{"formula": "Cu (copper)", "sg": "Fm-3m", "case": "under 4 GPa", "xc": "DFT (PBEsol)", "density of states within about 0.2 eV of the Fermi level [states/eV per atom]": 0.294, "mean Fermi velocity [10⁵ m/s]": 10.94, "Drude plasma energy (mean over directions) [eV]": 9.175, "resistivity times mean free path, ρλ (mean over directions) [10⁻¹⁶ Ω m²]": 6.424, "observed": "Cu (Fm-3m) at ambient pressure: plasma energy = 9.3 eV (bulk, Drude parameter)"}
{"formula": "W3Ag", "sg": "Pm-3m", "xc": "DFT-LDA", "density of states within about 0.2 eV of the Fermi level [states/eV per atom]": 0.572, "mean Fermi velocity [10⁵ m/s]": 6.213}
{"formula": "ZrTiGe", "sg": "R3m", "xc": "r2SCAN meta-GGA", "density of states within about 0.2 eV of the Fermi level [states/eV per atom]": 0.493, "mean Fermi velocity [10⁵ m/s]": 2.328}
{"formula": "Os (osmium)", "sg": "P63/mmc", "case": "+2.25% [0001]/[1-100] shear strain", "xc": "r2SCAN meta-GGA", "density of states within about 0.2 eV of the Fermi level [states/eV per atom]": 0.577, "mean Fermi velocity [10⁵ m/s]": 8.158, "Drude plasma energy (mean over directions) [eV]": 8.624, "resistivity times mean free path, ρλ (mean over directions) [10⁻¹⁶ Ω m²]": 5.546, "energy relative to the unstrained cell [meV/atom]": 5.967, "shear stress [GPa]": 6.056}
{"formula": "TiMoN2", "sg": "P63/mmc", "xc": "BLYP", "density of states within about 0.2 eV of the Fermi level [states/eV per atom]": 0.667}
{"formula": "L12 Pt3In", "sg": "Pm-3m", "case": "(001)-plane biaxial strain: -1.5%", "xc": "vdW-DF-C09", "density of states within about 0.2 eV of the Fermi level [states/eV per atom]": 0.742, "mean Fermi velocity [10⁵ m/s]": 3.919, "energy relative to the unstrained cell [meV/atom]": 6.218, "mean in-plane stress, positive in tension [GPa]": -4.248}
{"formula": "V", "sg": "Im-3m", "xc": "DFT-LDA", "density of states within about 0.2 eV of the Fermi level [states/eV per atom]": 1.678, "mean Fermi velocity [10⁵ m/s]": 4.216, "Drude plasma energy (mean over directions) [eV]": 8.770, "resistivity times mean free path, ρλ (mean over directions) [10⁻¹⁶ Ω m²]": 3.229, "observed": "plasma energy = 5.16 eV (Drude fit by eye to infrared optical constants)"}
{"formula": "body-centered cubic rubidium", "case": "(111)-plane biaxial strain: +2.4%", "xc": "r2SCAN meta-GGA", "density of states within about 0.2 eV of the Fermi level [states/eV per atom]": 0.828, "mean Fermi velocity [10⁵ m/s]": 8.233, "Drude plasma energy (mean over directions) [eV]": 3.775, "Drude plasma energy (in the basal plane) [eV]": 3.776, "Drude plasma energy (along c) [eV]": 3.773, "resistivity times mean free path, ρλ (mean over directions) [10⁻¹⁶ Ω m²]": 27.07, "observed": "unstrained Rb (Im-3m): plasma energy = 3.65 eV (from optical plasma edge, core polarisation neglected)"}
{"formula": "B1 silicon carbide", "xc": "DFT-LDA", "density of states within about 0.2 eV of the Fermi level [states/eV per atom]": 0.138}
{"formula": "low-temperature LaIr2Si2", "xc": "LAK", "density of states within about 0.2 eV of the Fermi level [states/eV per atom]": 0.329}
{"formula": "body-centered cubic lithium", "xc": "PW91", "density of states within about 0.2 eV of the Fermi level [states/eV per atom]": 0.479, "mean Fermi velocity [10⁵ m/s]": 8.400, "Drude plasma energy (mean over directions) [eV]": 6.719, "resistivity times mean free path, ρλ (mean over directions) [10⁻¹⁶ Ω m²]": 9.443, "observed": "plasma energy = 6.4 eV (by fitting optical data)"}
{"formula": "B2 PdCu", "sg": "Pm-3m", "case": "-2.4% biaxial strain in the (001) plane", "xc": "DFT (PBEsol)", "remark": "doubtful", "density of states within about 0.2 eV of the Fermi level [states/eV per atom]": 0.736}
{"formula": "fcc calcium", "sg": "Fm-3m", "case": "+1.5% [001]/[110] shear strain", "xc": "DFT (PBEsol)", "density of states within about 0.2 eV of the Fermi level [states/eV per atom]": 1.238, "Drude plasma energy (mean over directions) [eV]": 4.111, "resistivity times mean free path, ρλ (mean over directions) [10⁻¹⁶ Ω m²]": 11.71, "energy relative to the unstrained cell [meV/atom]": 0.412, "shear stress [GPa]": 0.225}
{"formula": "Cr3Si-type Mo3Ir", "case": "in the Nb3Ir lattice", "xc": "r2SCAN meta-GGA", "remark": "doubtful", "density of states within about 0.2 eV of the Fermi level [states/eV per atom]": 1.202}
{"formula": "B2 LuAu", "xc": "r2SCAN meta-GGA", "density of states within about 0.2 eV of the Fermi level [states/eV per atom]": 0.462, "mean Fermi velocity [10⁵ m/s]": 7.753, "shear modulus (Hill average) [GPa]": 42.90, "Young's modulus (Hill average) [GPa]": 113.4, "elastic constant C11 [GPa]": 157.0, "elastic constant C12 [GPa]": 80.50}
{"formula": "K (potassium)", "sg": "Im-3m", "xc": "DFT-LDA", "density of states within about 0.2 eV of the Fermi level [states/eV per atom]": 0.714, "mean Fermi velocity [10⁵ m/s]": 8.229}
{"formula": "AlNiBN", "sg": "P4/nmm", "xc": "DFT (PBE)", "density of states within about 0.2 eV of the Fermi level [states/eV per atom]": 0.188}
{"formula": "SrTl", "sg": "Pm-3m", "xc": "DFT-LDA", "density of states within about 0.2 eV of the Fermi level [states/eV per atom]": 0.568, "mean Fermi velocity [10⁵ m/s]": 7.658}
{"formula": "CsCl-type LuZn", "xc": "LDA+SOC", "density of states within about 0.2 eV of the Fermi level [states/eV per atom]": 0.905, "mean Fermi velocity [10⁵ m/s]": 3.683}
{"formula": "TaHf2N3", "sg": "P-6m2", "case": "on the lattice of TaNb2N3", "xc": "DFT (PBE)", "density of states within about 0.2 eV of the Fermi level [states/eV per atom]": 0.519}
{"formula": "SrCu2Si2", "sg": "I4/mmm", "xc": "DFT-LDA", "density of states within about 0.2 eV of the Fermi level [states/eV per atom]": 0.316}
{"formula": "TiSi (titanium monosilicide)", "sg": "Fm-3m", "xc": "DFT (PBE)", "density of states within about 0.2 eV of the Fermi level [states/eV per atom]": 0.301, "mean Fermi velocity [10⁵ m/s]": 3.412, "Drude plasma energy (mean over directions) [eV]": 2.287, "resistivity times mean free path, ρλ (mean over directions) [10⁻¹⁶ Ω m²]": 36.22}
{"formula": "Mo (molybdenum)", "sg": "Im-3m", "case": "+1.5% [110]/[001] shear strain", "xc": "r2SCAN meta-GGA", "density of states within about 0.2 eV of the Fermi level [states/eV per atom]": 0.568, "mean Fermi velocity [10⁵ m/s]": 8.325, "Drude plasma energy (mean over directions) [eV]": 8.713, "resistivity times mean free path, ρλ (mean over directions) [10⁻¹⁶ Ω m²]": 6.168, "energy relative to the unstrained cell [meV/atom]": 1.182, "shear stress [GPa]": 1.692, "observed": "Mo (Im-3m): product of resistivity and mean free path = 6.2 10⁻¹⁶ Ω m² (film, 295 K, by Fuchs' model, Fuchs-Sondheimer fit of resistivity against thickness); unstrained Mo (Im-3m): plasma energy = 5.78 eV (from infrared Drude fit, optical)"}
{"formula": "InAuPtSn", "sg": "P3m1", "xc": "DFT (PBEsol)", "density of states within about 0.2 eV of the Fermi level [states/eV per atom]": 0.423, "mean Fermi velocity [10⁵ m/s]": 8.848, "Drude plasma energy (mean over directions) [eV]": 7.041, "Drude plasma energy (in the basal plane) [eV]": 7.872, "Drude plasma energy (along c) [eV]": 4.977, "resistivity times mean free path, ρλ (mean over directions) [10⁻¹⁶ Ω m²]": 10.08}
{"formula": "PtAl5", "sg": "P4/mmm", "xc": "revTPSS", "density of states within about 0.2 eV of the Fermi level [states/eV per atom]": 0.388}
{"formula": "HfWN2", "sg": "P-6m2", "xc": "optB86b-vdW", "density of states within about 0.2 eV of the Fermi level [states/eV per atom]": 0.173, "mean Fermi velocity [10⁵ m/s]": 2.742, "Drude plasma energy (mean over directions) [eV]": 1.862, "Drude plasma energy (in the basal plane) [eV]": 2.202, "Drude plasma energy (along c) [eV]": 0.841, "resistivity times mean free path, ρλ (mean over directions) [10⁻¹⁶ Ω m²]": 43.50}
{"formula": "B2 YZn", "sg": "Pm-3m", "case": "(001)-plane biaxial strain: +1%", "xc": "DFT (PBEsol)", "density of states within about 0.2 eV of the Fermi level [states/eV per atom]": 1.134, "mean Fermi velocity [10⁵ m/s]": 2.915, "Drude plasma energy (mean over directions) [eV]": 4.125, "Drude plasma energy (in the basal plane) [eV]": 4.199, "Drude plasma energy (along c) [eV]": 3.972, "resistivity times mean free path, ρλ (mean over directions) [10⁻¹⁶ Ω m²]": 10.30}
{"formula": "TiAl2Ru3", "sg": "P4/mmm", "xc": "r²SCAN+SOC", "density of states within about 0.2 eV of the Fermi level [states/eV per atom]": 0.628}
{"formula": "SiPt", "sg": "Pmma", "xc": "DFT-LDA", "density of states within about 0.2 eV of the Fermi level [states/eV per atom]": 0.344}
{"formula": "D022 VAl3", "sg": "I4/mmm", "xc": "r2SCAN meta-GGA", "remark": "doubtful", "density of states within about 0.2 eV of the Fermi level [states/eV per atom]": 0.159}
{"formula": "NbAlN2", "sg": "P3m1", "case": "in the WAlN2 lattice", "xc": "DFT-LDA", "density of states within about 0.2 eV of the Fermi level [states/eV per atom]": 0.519, "mean Fermi velocity [10⁵ m/s]": 2.411}
{"formula": "MgAgBi", "sg": "F-43m", "xc": "r2SCAN meta-GGA", "density of states within about 0.2 eV of the Fermi level [states/eV per atom]": 0.179, "mean Fermi velocity [10⁵ m/s]": 8.270}